Computed values

## Pt2NiAg3 in C2/m
r²SCAN results
volume: 15.3 Å³ per atom

## TiSi2O6 in C2
MACE-MPA-0 (machine-learned potential) results
volume: 15.2 Å³ per atom

## CrRh2Ni9 in P4/mmm
r²SCAN results
volume: 11.4 Å³ per atom

## NpCuPO in P4/nmm, uniaxial strain ε = +0.8% along [001]
GGA-PBEsol results
volume: 14.0 Å³ per atom
measured: unstrained NpCuPO (P4/nmm): volume 14.57 Å³/atom (100 K, diffraction)

## Rb2NiCl5 in I4mm
GGA-PBEsol results
volume: 28.4 Å³ per atom

## RhCo5 in P-62m
r²SCAN+rVV10 results
volume: 11.2 Å³ per atom

## AuIn2BiSe2 in I-4m2
HSE results
volume: 31.0 Å³ per atom

## Y4HfNi5 in P4/mmm
r²SCAN results
volume: 18.4 Å³ per atom

## BeCd3S4 in I-42m, uniaxial strain ε = -1% along [110]
HSE results
volume: 22.0 Å³ per atom

## Na2LaScTe4 in P2/m
mBEEF results
volume: 31.9 Å³ per atom

## MnAuCoGe in F-43m
MACE-MPA-0 (machine-learned potential) results
volume: 14.6 Å³ per atom

## TaSe5 in Cmcm
rVV10 results
volume: 25.7 Å³ per atom

## MgGd3O in R-3m
HSE results
volume: 23.5 Å³ per atom

## Y2W in I4/mmm
r²SCAN results
volume: 26.6 Å³ per atom

## Fe2ZnSi in P4/mmm, uniaxial strain ε = +4.5% along [001]
TM results
volume: 11.1 Å³ per atom

## Hf5Si in Cmmm, under 5 GPa pressure
MACE-MPA-0 (machine-learned potential) results
volume: 19.4 Å³ per atom

## Gd2C in R-3m, -3% uniaxial strain along [0001]
MACE-MPA-0 (machine-learned potential) results
volume: 23.1 Å³ per atom

## Sc3Ga in Immm
rMS-RPBEl results
volume: 22.4 Å³ per atom

## ZnMoN2 in P-3m1
SevenNet-0 (machine-learned potential) results
volume: 10.6 Å³ per atom

## Fe4CoAl2 in R-3m, under 2 GPa pressure
GGA-PBEsol results
volume: 11.1 Å³ per atom

## Ta3WSeTe7 in R3m
rev-vdW-DF2 results
volume: 25.8 Å³ per atom

## Cs2SnBrCl3I2 in Cm
GGA-PBEsol results
volume: 36.4 Å³ per atom

## UPdSb2 in P4/nmm
r²SCAN results
volume: 23.3 Å³ per atom

## MgPb3Se2Te2 in Cmm2
PET-MAD-S 1.6 (machine-learned potential) results
volume: 31.8 Å³ per atom

## C5H4F2OS2 in C2/c
r²SCAN+D3(BJ) results
volume: 12.8 Å³ per atom

## BaSrAl4Ge4 in Cmmm
GGA-PBEsol results
volume: 22.1 Å³ per atom

## La6As2P3Te in C2/m
GGA-PBEsol results
volume: 28.2 Å³ per atom

## C3BrN in P2_1/m
PET-OMat-S+D3(BJ) (machine-learned potential) results
volume: 19.4 Å³ per atom

## In2Al4As5P in P3m1
r²SCAN results
volume: 24.2 Å³ per atom

## Al5GaN5As in P1, -2.4% biaxial strain in the (001) plane
r²SCAN results
volume: 11.8 Å³ per atom

## La2CuSn6 in Amm2
GGA-PBEsol results
volume: 26.1 Å³ per atom

## magnesium tin nitride in R-3m
r²SCAN results
volume: 11.2 Å³ per atom